Simulation summary

When a (001) slab of Ta8Nb8InSe6S [Pmm2] is calculated with r2SCAN+rVV10, the surface energy γ is 0.38 J/m^2.
We ran OFR2 on Pt2CoGa intermetallic [I4/mmm] and found that its formation energy from the elements is -0.39 eV/atom.
We ran r2SCAN meta-GGA on the calcium magnesium oxide Ca2MgO3 [P-3m1] and found that its formation energy from the elements is -3.06 eV/atom.
We ran r2SCAN+rVV10 on Cs5As3O10 [P41212] and found that its theoretical density is 4.73 g/cm^3 and its cohesion energy is 4.15 eV/atom.
We ran r2SCAN+rVV10 on a (11-1) slab of cesium indium sulfide Cs3InS3 [C2/m] and found that its surface energy γ is 0.23 J/m^2.
We ran r2SCAN meta-GGA on a (201) slab of zirconium rhodium germanide ZrRhGe [Pnma] and found that its work function φ is 3.99 eV.
When KBi3O3SIF [P21/m] is calculated with r2SCAN+rVV10, the theoretical density is 7.25 g/cm^3, the decomposition energy (negative if stable) is 53 meV per atom and the cohesion energy is 3.70 eV/atom.
When the palladium boride Pd4B [P63/mmc] is calculated with r2SCAN meta-GGA, the net spin moment is 0.00 Bohr magnetons per atom.
We ran r2SCAN+U on the bismuth nickel oxide Bi2Ni6O9 [P-3] and found that its K_0 is 30 GPa.
When NaY2TiO5Cl [P4/nmm] is calculated with r2SCAN+rVV10, the theoretical density is 4.36 g/cm^3, the decomposition energy (negative if stable) is 108 meV per atom and the cohesion energy is 6.39 eV/atom.
When rutile-type ZrO2 [P42/mnm] is calculated with r2SCAN+rVV10, the K_0 is 217 GPa. In the lab, ZrO2 (P21/c) shows a bulk modulus of 187 GPa (single crystal, average of single-crystal elastic constants from Brillouin scattering).
When the (100) surface of CdZnSn2N4 [Pc] is calculated with r2SCAN+rVV10, the surface energy γ is 1.74 J/m^2.
We ran r2SCAN meta-GGA on CaB2C2 [P4/mbm] and found that its cell volume per atom is 10.7 Å³/atom.
We ran r2SCAN meta-GGA on KBC7 [P6/mmm] and found that its theoretical density is 1.87 g/cm^3, its decomposition energy (negative if stable) is 86 meV per atom, its cohesion energy is 6.76 eV/atom and its D(E_F) is 0.23 per eV per atom.
We ran r2SCAN meta-GGA on the (01-18) surface of Sc7O3N4 [R-3m] and found that its surface energy γ is 1.70 J/m^2.
When the (101) surface of Ta2BC [Cmcm] is calculated with DFT (PBEsol), the work function φ is 4.09 eV.
When a (100) slab of OsIn2Ga intermetallic [P42/mnm] is calculated with r2SCAN+rVV10, the surface energy γ is 1.50 J/m^2.
When the molybdenum gallium aluminum boride Mo16Ga5Al7B16 [Cmm2] is calculated with r2SCAN meta-GGA, the calculated band gap E_g is 0.00 eV.
We ran r2SCAN meta-GGA on a (0001) slab of zirconium selenide ZrSe2 [P63/mmc] and found that its surface energy γ is 0.58 J/m^2.
We ran r2SCAN+rVV10 on a (001) slab of RbPt3In5Ga intermetallic [Pmmn] and found that its surface energy γ is 0.14 J/m^2.
We ran r2SCAN meta-GGA on the thorium beryllium gallium silicide Th3Be2GaSi4 [P-3m1] and found that its G is 58 GPa and its Young's modulus of elasticity is 147 GPa.
We ran r2SCAN+rVV10 on MoGaAl intermetallic [Cmcm] and found that its cell volume per atom is 14.9 Å³/atom.
When MgScSi2Te6 [R3] is calculated with r2SCAN+rVV10, the theoretical density is 5.01 g/cm^3, the cohesion energy is 3.65 eV/atom and the D(E_F) is 0.733 per eV per atom.
When the scandium zirconium carbide Sc4Zr5C8 [P-1] is calculated with r2SCAN meta-GGA, the formation energy from the elements is -0.80 eV/atom.
When ZrCu2Zn intermetallic [Fm-3m] is calculated with r2SCAN meta-GGA, the theoretical density is 8.06 g/cm^3, the decomposition energy (negative if stable) is -3 meV per atom, the cohesion energy is 3.99 eV/atom and the D(E_F) is 0.31 per eV per atom.
We ran r2SCAN+rVV10 on the barium arsenide Ba2As [R-3m] and found that its calculated band gap E_g is 0.00 eV.
When Mg2HfNi intermetallic [Cmcm] is calculated with r2SCAN meta-GGA, the net spin moment is 0.00 Bohr magnetons per atom.
When GaAsO4 [P2/c] is calculated with HSE06 hybrid DFT, the calculated minimum direct energy gap is 5.41 eV.
We ran HSE06 hybrid DFT on the tungsten molybdenum sulfide WMoS4 [P-6m2] and found that its calculated minimum direct energy gap is 1.84 eV and its calculated E_g (with SOC) is 1.26 eV. Measurements on WMoS4 (alloy, P63/mmc) find a smallest direct gap of 1.85 eV (photoluminescence) and a band gap of 1.4 eV (photoluminescence at ambient conditions).
We ran r2SCAN meta-GGA on the bismuth copper oxide BiCuO2 [C2/m] and found that its formation energy from the elements is -0.87 eV/atom.
When a (110) slab of samarium osmium germanide Sm3Os4Ge13 [Pm-3n] is calculated with r2SCAN meta-GGA, the surface energy γ is 1.21 J/m^2.
We ran r2SCAN meta-GGA on La2Ir2Al [C2/c] and found that its K_0 is 105 GPa.